## Ni2In3 (P-3m1, No. 164)
r²SCAN results
volume: 17.6 Å³/atom
measured: volume = 17.65 Å³/atom (diffraction)

## ordered MgSe0.5S0.5 (Pmc21, No. 26)
PET-OMat-S (machine-learned potential) results
volume: 25.0 Å³/atom

## As2O3 (R3m, No. 160)
HSE06+D3 results
volume: 18.5 Å³/atom
measured: As2O3 (P21/c): volume = 15.30 Å³/atom (diffraction)

## CsN3 (R-3m)
DFT-LDA results
volume: 24.8 Å³/atom

## Ba2TcH7 (Cm, No. 8)
GGA-PBEsol results
volume: 13.7 Å³/atom

## RbKCdTe2 (I-4m2, No. 119)
GGA-PBEsol results
volume: 37.5 Å³/atom

## YVS4 (P-1, No. 2)
HSE06+D3 results
volume: 25.0 Å³/atom

## SrCaTi2F10 (C2, No. 5)
GGA-PBEsol results
volume: 15.5 Å³/atom